Q: What does PBE give for NiAgIn3(11-20) (space group P3m1, no. 156) (4.6 Å thick film)?
A: The surface formation energy is 0.6 J/m^2.

Task: estimate the PBE result for NaTl-type LiZn (space group Fd-3m, no. 227).
Answer: density of states within about 0.2 eV of the Fermi energy 0.316 states/eV per atom and average vF 9.936 10⁵ m/s

Task: estimate the PBEsol result for AlBP2 (space group Cm, no. 8).
Answer: density of states at the Fermi level 0.173 states/eV per atom

Q: What does r2SCAN+D3(BJ) give for an isolated sheet of Sb2Te3 (space group Pnma, no. 62) (1L nanosheet)?
A: The ionization energy is 4.9 eV.

Task: estimate the HSE06+D3(BJ) result for the (010) surface of In3PSb2 (space group Imm2) (20.1 Å film).
Answer: calculated min. direct gap 0.874 eV

Task: estimate the MACE-MPA-0 (machine-learned potential) result for In2Al3AsSb4 (space group R3m, no. 160) (remark: without LO-TO splitting).
Answer: highest-frequency Γ mode without LO–TO splitting 293 cm⁻¹

Task: estimate the PBEsol result for Sr-åkermanite (Sr2MgSi2O7) (space group P-421m).
Answer: average volume per atom 14 Å³ per atom
As measured, it has a volume of 13.81 Å³/atom (293 K, diffraction).

Q: What does PBE+D3(BJ) give for an isolated sheet of Zr2TiSSe5 (space group Cm, no. 8) (2-layer slab) (remark: doubtful)?
A: The density of states within about 0.2 eV of the Fermi energy is 0.108 states/eV per atom.

Q: What does SCAN give for a neutral vacancy on the nitrogen sublattice (V_N) (next to 2 Sc and 4 Ti) in ScTiN2 (space group Pmmn, no. 59) (simulation box of 32 atoms)?
A: The density of states within about 0.4 eV of the Fermi energy is 0.313 states/eV per atom.

Task: estimate the PBE+D3(BJ) result for an isolated sheet of WMoS4 (space group Cm, no. 8) (1L nanosheet).
Answer: calculated min. direct gap 1.782 eV
Experiment gives bulk WMoS4 (alloy, P63/mmc) a smallest direct gap of 1.92 eV (80 K, reflectance).

Task: estimate the r2SCAN result for a sheet of Sn3SSe5.
Answer: lattice constant a 6.595 angstrom, b-axis lattice constant 11.43 angstrom, average nearest-neighbor distance ⟨dNN⟩ 2.659 angstrom, thickness t measured between outermost atomic centres 3.163 angstrom and mean separation ⟨d⟩ between sulfur and its 3 closest neighbors 2.599 angstrom

Task: estimate the PBE result for K3TaNb2O9 (space group P4mm, no. 99).
Answer: lattice constant a 4.006 angstrom and c-axis lattice parameter 12.41 angstrom